First-principles data

[DFT (PBE)] VTa2NbN4 (P3m1, No. 156), at 3 GPa: volume per atom = 12 Å³/atom
[AM05] Ga3N2P (P63mc, No. 186), at 6 GPa: volume per atom = 14 Å³/atom
[DFT (PBE)] HfZn3 (P63/mmc, No. 194) (remark: doubtful: the cell isn't fully relaxed): volume per atom = 16 Å³/atom
[PET-OMat-S (machine-learned potential)] TiC (P63/mmc, No. 194): volume per atom = 12 Å³/atom [experiment: TiC (Fm-3m): volume = 10.13 Å³/atom (diffraction)]
[PET-OMat-S (machine-learned potential)] SnZn3O4 (P3m1, No. 156): volume per atom = 14 Å³/atom
[DFT (r2SCAN)] half-Heusler MnCoSb (remark: doubtful): volume per atom = 17 Å³/atom
[MACE-MPA-0 (machine-learned potential)] Mn2AlP3 (P-6m2, No. 187), at 9 GPa (remark: doubtful: it relaxed to a cell whose proportions differ from the given one's by over 8%): volume per atom = 13 Å³/atom
[PET-OMAD-S (machine-learned potential)] B5P3As2 (R3m, No. 160), -1.5% uniaxial strain along [0001]: volume per atom = 12 Å³/atom
[DFT (PBEsol)] IrCoPdSi6 (P3m1, No. 156), at 4.5 GPa: volume per atom = 14 Å³/atom
[DFT (PBEsol)] KBiNb2O6 (Amm2, No. 38): volume per atom = 13 Å³/atom
[DFT (PBE)] HfSnS3O (Cm), +1.2% uniaxial strain along [010]: volume per atom = 22 Å³/atom
[CHGNet 0.3.0 (machine-learned potential)] La2TiRuO6 (P4/mmm, No. 123): volume per atom = 13 Å³/atom